Crystal  Space group  Method  Average volume per atom [Å^3/atom]  expt.
ReNaO3  Fd-3m, cubic  r2SCAN  13.2  -
YLiRb2P2  P-4m2, tetragonal  r²SCANh  28.7  -
LuIr2Ge2  P4/nmm  PBE  17.8  -
β-SrNH  -  r2SCAN  14.0  -
MnSiTeO6  P312, trigonal  r²SCAN+U  10.8  -
ordered Cs0.5Na0.5H  I-42d, tetragonal  r2SCAN  23.8  -
Rb2CaTiF6  Fm-3m  r2SCAN  16.4  -
H6Si2O  Imm2, orthorhombic  PBE  19.9  H6Si2O (P212121): volume = 13.08 Å³/atom (diffraction)
KTe4  R-3, rhombohedral  r²SCAN+rVV10  39.5  -
VIrPt2  Cmcm  r2SCAN  14.4  -
BaZnGe  P63/mmc  r2SCAN  27.6  volume = 27.68 Å³/atom (diffraction)
PdSrTe  P63/mmc, hexagonal  PBE  27.1  -
Gd2O2IBr  P4mm, tetragonal  r²SCAN+rVV10  22.3  -
AgK2SbI6  P-3, trigonal  r²SCAN+rVV10  40.8  -
TaGeSi  P3212, trigonal  r2SCAN  15.2  -
MgBaSb  P4/nmm, tetragonal  r²SCAN+rVV10  32.2  -